| compound | symmetry | system | theory | remark | net magnetic moment μ [μB/atom] | experiment |
|---|---|---|---|---|---|---|
| Ni6CrW | Pmm2, orthorhombic | +2% strain applied along the [010] axis | DFT-r2SCAN | - | 0.0 | - |
| GdPtAl4Ge2 | R-3m | - | PBEsol+U | - | 0.9 | - |
| AlIn2TiO6 | R3, rhombohedral | +2% (0001) biaxial strain | r2SCAN-L | - | 0.1 | - |
| NiPdFeCo | P2/m, monoclinic | - | PBEsol+SOC | - | 1.4 | NiPdFeCo (alloy, Fm-3m): saturation moment per atom = 1.453 μB (50 K, isothermal magnetization) |
| Ga4Mn | Im-3m, cubic | - | DFT-HSE06 | not the ground state | 0.2 | - |
| SnAgMn2Se4 | I-42m, tetragonal | - | DFT-PBEsol | - | 0.0 | - |
| Sn2Co2Cu | Pmma, orthorhombic | - | DFT (LDA) | - | 0.0 | - |
| NiPt8 | I4/mmm, tetragonal | - | DFT-r2SCAN | - | 0.3 | - |
| ZnFeMnMo | F-43m, cubic | - | DFT (LDA) | - | 0.2 | - |
| LaMnC2 | P41 | - | BLYP | - | 0.5 | - |
| CuFeSr2P2 | P-6m2, hexagonal | - | DFT-r2SCAN | not the ground state | 0.5 | - |
| VWSTe3 | P3m1, trigonal | at the lattice parameters of WMoSTe3 | r2SCAN+rVV10 | - | 0.2 | - |